| Formula | Space group | System | Theory | Remark | Result | experiment |
|---|---|---|---|---|---|---|
| SrSc2ZrO6 | #164 | - | DFT (LDA) | - | CBM effective mass 1.05 mₑ | - |
| AsFCl2 | #8 | external pressure of 3 GPa | rVV10 | - | lowest Γ-point phonon frequency excluding acoustic modes (imaginary reported as negative) 87.24 1/cm | - |
| BaAl2B2O7 | R32 | - | r2SCAN+D3(BJ) | - | one-third of the trace of the high-frequency dielectric tensor 2.411; n_∞ (orientational average) 1.553; birefringence (n_e − n_o) -0.076 | electronic permittivity 2.3 (along c, square of the refractive index at the longest measured wavelength) |
| MoTi | #221 | - | DFT-PBEsol | - | D(E) averaged from about 0.2 eV below to about 0.2 eV above E_F 1.689 states/eV per atom; average v_F 4.242 10⁵ m/s | - |
| PbMg2CdTeSSe2 | #1 | - | r2SCAN+rVV10 | doubtful: it includes the strain energy of another functional's geometry | E_f -0.9 eV per atom | - |
| LaAl2Sb | #123 | - | MS-B86bl | - | D(E) averaged from about 0.2 eV below to about 0.2 eV above E_F 0.482 states/eV per atom | - |
| Ti2WSi6 | #21 | - | SevenNet-0 (machine-learned potential) | - | lowest Γ-point phonon frequency excluding acoustic modes (imaginary reported as negative) 102.9 1/cm | - |
| NaICl2 | #15 | - | PBE0 | without LO-TO splitting | top zone-centre optical mode 272 1/cm | - |
| LuCuSi | P63mc | - | DFT-PBEsol | - | E_f -0.7 eV per atom | - |
| Li2ScAlO4 | #121 | - | hybrid DFT (HSE06) | - | calculated direct band gap 6.843 eV | - |
| SrLaCu2As2 | #164 | - | DFT (LDA) | doubtful: it includes the strain energy of another functional's geometry | E_f -0.9 eV per atom | - |
| trigonal barium silicide | #164 | -2.4% [11-20] uniaxial strain | MACE-MPA-0 (machine-learned potential) | - | volume 25 A^3/atom | unstrained BaSi2 (P-3m1): volume 25.20 Å³/atom (diffraction) |
| SrLaAg2Sn2 | P-3m1 | - | DFT (r2SCAN) | - | volume 28 A^3/atom | - |
| Cd4HgSSe4 | R3m | +1.6% biaxial strain in the (0001) plane, other dimensions held | hybrid DFT (HSE06) | without LO-TO splitting | top zone-centre optical mode 265 1/cm | - |
| gallium(I) chloride (GaCl) | #63 | +0.8% [001] uniaxial strain | r2SCAN+D3(BJ) | doubtful: it relaxed to a cell whose proportions differ from the given one's by over 8% | strain energy per atom 0.299 meV per atom; σ_uniaxial (tensile > 0) 0.573 GPa | - |
| Sn2Ge3C | #44 | - | DFT (r2SCAN) | without LO-TO splitting | top zone-centre optical mode 629 1/cm | - |
| calcium titanium trioxide (CaTiO3) | #148 | - | DFT (LDA) | - | E_f -3.5 eV per atom | CaTiO3 (perovskite, Pnma): formation enthalpy -1658.5 kJ/mol (298 K) |
| AgH4MoNSe4 | I-4 | - | r2SCAN+D3(BJ) | - | calculated bandgap 1.0 eV | - |
| VPt3 | #221 | -2% [111] uniaxial strain | MEAM (force field) | - | lowest Γ-point phonon frequency excluding acoustic modes (imaginary reported as negative) 128.7 1/cm | - |
| NiCu2Ag2 | #8 | - | PET-OMat-S (machine-learned potential) | - | bulk modulus K 125 GPa | - |
| YSc2In2N5 | R-3m | -2.25% biaxial strain in the (0001) plane, other dimensions held | DFT (r2SCAN) | - | mean NN distance 2.278 Å; shortest Sc nearest-neighbour distance 2.240 Å; maximum distance from Sc to its first-shell neighbors 2.268 Å | - |
| LiZnPSe4 | #82 | - | DFT-PBEsol | - | E_f -0.5 eV per atom | - |
| B8 beryllium telluride | - | - | DFT (r2SCAN) | - | E_f 0.1 eV per atom | - |
| LiIBr2 | #194 | - | DFT-PBEsol | - | calculated bandgap 0.6 eV | - |